monoclinic Ag3Au2Pd2 (100) in C2/m, No. 12, film 8.8 angstroms in thickness
functional: DFT (PBEsol)
DOS near E_F (about ±0.2 eV): 0.309 states/eV per atom

tetragonal ordered Sr0.75Ca0.25FeO3 in P4/mmm, No. 123, V_O (q = 0) (site 2 of 3), supercell of 40 atoms
functional: PBEsol+DMFT
maximum long-time d-shell magnetic moment in the paramagnetic phase: 4.176 μB
largest instantaneous d-shell magnetic moment: 4.272 μB

rhombohedral AlC2KO6 in R-3, No. 148
functional: DFT (r2SCAN)
computed largest energy gap near the Fermi level: 5.464 eV
computed ε(lowest unoccupied) − ε(highest occupied): 5.464 eV

Mg4Pd3Cu in C2/m
functional: MACE-MPA-0 (machine-learned potential)
mean atomic volume: 16.0 Å3/atom

tetragonal Ag2Al2Ba in P4/nmm, No. 129, Al_Ag (q = 0) (5-fold site), supercell of 30 atoms
functional: hybrid DFT (HSE06)
DOS near E_F (about ±0.4 eV): 0.452 states/eV per atom

Ca2Zn4GeSi3 in C222
functional: vdW-DF2
DOS near E_F (about ±0.4 eV): 0.186 states/eV per atom

tetragonal LaRhScSi2 (100) in I-4m2, No. 119, film 6.2 angstroms in thickness
functional: vdW-DF
remark: doubtful: it includes the strain energy of another functional's geometry
surface energy: 1.57 J/m^2

K2S3 in Cmc21, (100) surface, 10.8 Å film
functional: DFT (r2SCAN)
surface energy: 0.30 J/m^2

Tl3In3Ga2C6 in Pm
functional: DFT (r2SCAN)
mean atomic volume: 17.1 Å3/atom

GaMn3, slab model of the (10-10) surface, ca. 9 Å thick, outermost gallium exchanged for zinc
functional: DFT (PBEsol)
remark: doubtful
electron work function: 4.86 eV

tetragonal Mg2ZnZr2 in I4/mmm, No. 139
functional: DFT (LDA)
remark: doubtful: it includes the strain energy of another functional's geometry
formation energy from the elements: -0.10 eV per atom

tetragonal Ca2Mg3Y in P4/mmm, No. 123, Zn_Mg (14-fold site), 1 out of 12
functional: GAM
substitution energy E_sub: -0.05 eV

SrZnAsF in P4/nmm, (100) surface, 6.1 Å film
functional: vdW-DF-C09
IP: 3.43 eV

monoclinic Ba2O7Si2Zn in C2/c, No. 15
functional: r²SCAN+D3(BJ)
formation energy from the elements: -3.03 eV per atom

SrRh2Zn2 in I4/mmm
functional: DFT (PBEsol)
mean atomic volume: 18.5 Å3/atom

monoclinic Br4Cs2O2Pu in C2/m, No. 12
functional: MACE-MPA-0 (machine-learned potential)
formation energy from the elements: -2.09 eV per atom

InAl2C in P63/mmc, (10-10) surface, 13.5 Å film
functional: DFT (PBEsol)
electron work function: 3.64 eV

P2WO8 in P-3m1
functional: HSEsol
computed min. direct gap: 3.073 eV

monoclinic IrLa3Pt (001) in C2/m, No. 12, film 9.4 angstroms in thickness
functional: hybrid DFT (HSE06)
electron work function: 2.58 eV

rhombohedral P2Rb4Zn in R-3m, No. 166
functional: DFT (PBEsol)
remark: doubtful
direction-averaged optical dielectric constant: 4.824
isotropically averaged refractive index n(λ → ∞): 2.196

tetragonal At2Cl2Cs2Sn in I4/mmm, No. 139, Br_Cl, 1 out of 10
functional: DFT (LDA)
computed largest energy gap near the Fermi level: 1.099 eV
computed ε(lowest unoccupied) − ε(highest occupied): 1.099 eV

InSb5Te9 in Cm, sheet, 1 layer
functional: HSE06+D3
cleavage energy E_cl: 0.25 J/m^2

ordered PtS0.5Se1.5, freestanding sheet
functional: optB88-vdW
remark: doubtful
IP: 6.08 eV

ordered SnS0.25Se1.75, Bi_Se (site 7 of 7) in a sheet, 1 out of 21
functional: r²SCAN+rVV10
remark: doubtful
substitution energy E_sub: 1.86 eV

orthorhombic Au6Cu3Mg5 in Amm2, No. 38
functional: PET-MAD-S 1.6 (machine-learned potential)
mean atomic volume: 16.7 Å3/atom

orthorhombic AgBiCuO4 in Imma, No. 74, Bi_Cu (q = 0), 28-atom cell, μ_i = μ_i(pure element)
functional: DFT (PBEsol)
remark: doubtful
energy of formation: -0.59 eV

rhombohedral ordered ScHf0.75Zr0.25N2 in R-3m, No. 166, Zr_Hf (q = 0), supercell of 32 atoms
functional: hybrid DFT (HSE06)
DOS near E_F (about ±0.4 eV): 0.191 states/eV per atom

tetragonal Cu2MnPt (100) in I4/mmm, No. 139, film 5.5 angstroms in thickness
functional: DFT (r2SCAN)
mean nearest-neighbor separation: 2.592 Å
slab thickness between the outermost nuclei: 3.752 Å
separation of the closest pair of atoms: 2.557 Å

monoclinic Fe3S4 in C2/m, No. 12
functional: PBEsol+SOC
DOS near E_F (about ±0.4 eV): 0.843 states/eV per atom
max. atomic spin moment m_s: 1.161 μB
max. abs. orbital moment on a single atom: 0.024 μB
experimental value: Fe3S4 (Fd-3m): ordered moment 3.25 μB (for Fe, on the octahedral site, the larger of the two, at 10 K, by neutron powder diffraction)

orthorhombic AlCrSe3 in Cmc21, No. 36, Cr_i (q = 0), 30-atom cell, μ_i = μ_i(pure element)
functional: DFT (r2SCAN)
remark: doubtful: it includes the strain energy of another functional's geometry
energy of formation: 0.68 eV

tetragonal Bi2HfMgPt2 (110) in I-42d, No. 122, film 4.6 angstroms in thickness
functional: DFT (r2SCAN)
computed min. direct gap: 0.264 eV

monoclinic O6Si2Zr in C2/c, No. 15
functional: DFT (PBEsol)
K_0: 94 GPa